Simulation summary

Formula	Symmetry	System	Method	Result	expt.
Y2Zn15Ga2	R-3m	-	r2SCAN, at 300 K with vibrations	phonon-corrected volume V at 300 K from the r2SCAN meta-GGA 15.95 Å^3/atom	-
orthorhombic Sr3Mg7Ga4	Immm	-	r2SCAN	crystal density 3.34 g cm⁻³; energy relative to competing phases 25 meV/atom; E_coh per atom 2.34 eV atom⁻¹; D(EF) 0.54 per eV per atom	-
tetragonal Ba2OTe	P4/nmm	-	r2SCAN+rVV10	volume 35.9 Å^3/atom	volume = 31.49 Å³/atom (200 K, diffraction)
hexagonal HfZr2(21-30) surface	P6/mmm	-	r2SCAN	work function φ 3.79 eV	-
tetragonal KBa4Sb3O	I4/mcm	-	HSE06	theoretical energy gap 1.63 eV	-
monoclinic CaLaCrVO6	Pc	-	r2SCAN+U	modulus of rigidity 97 GPa; Young's modulus 249 GPa	-
cubic Tl3NbSe4(110) surface	I-43m	-	r2SCAN+rVV10	ionisation energy 5.34 eV	-
Mg3ZnS4	Pmn21	(120) surface	r2SCAN	surface formation energy 0.58 J/m^2	-